Calculated properties

Calculations on the (110) surface of CdO (F-43m) (14.2 Å film) with HSE06 yield a calculated minimum vertical band gap of 1.318 eV. Experiment gives bulk CdO (Fm-3m) a smallest direct gap of 2.28 eV (100 K, thermoreflectance).